Computed values

Nd3Ga3Ge2O10S3 (P-62c) | optB88-vdW | lattice parameter a: 10.114 angstrom | unit cell dimension c: 7.382 angstrom; vs measured: a = 10.016, c = 7.337 Å (hexagonal, single crystal)
Nb2CAs MAX phase (P63/mmc) | r²SCAN0 (remark: without LO-TO splitting) | highest-frequency Γ mode without LO–TO splitting: 624 cm^-1
hcp ruthenium | HSEsol | isotropic modulus of rigidity: 246 GPa | polycrystalline elastic modulus E: 611 GPa | Poisson's ratio of a randomly oriented polycrystal: 0.240 | c11: 710 GPa | c12: 226 GPa | c13: 212 GPa; vs measured: shear modulus = 172 GPa, Young's modulus = 414 GPa (hcp, 293 K, static), Poisson's ratio = 0.25 (hcp, 298 K, annealed), C11 = 563 GPa (hcp, 300 K), C12 = 187.8 GPa (hcp, single crystal, 298 K), C13 = 168 GPa (hcp, 300 K)
Magnéli phase tetratitanium heptoxide | DFT-r2SCAN | binding energy per atom relative to free atoms: 6.78 eV/atom; vs measured: cohesive energy = 6.5843 eV per atom (triclinic, 0 K)
Cs2Sb (Pnma) | r²SCAN-L | lattice parameter a: 16.451 angstrom | lattice parameter b: 6.440 angstrom | unit cell dimension c: 11.207 angstrom; vs measured: a = 15.985, b = 6.319, c = 10.995 Å (diffraction, on the paper's own axes)
spinel LiO₄Ti₂ (Fd3̄m, cubic) | BLYP | formation enthalpy: -3.00 eV/atom
CrO₂Pd (R3̄m, rhombohedral) | r²SCAN0, Reuss's bound, as under hydrostatic pressure | bulk modulus B0: 193 GPa
zinc-blende copper(I) bromide, at the r²SCAN equilibrium geometry | r²SCAN with independent particles and r²SCAN's gap | high-frequency dielectric constant: 5.28; vs measured: electronic permittivity = 4.08 (zincblende)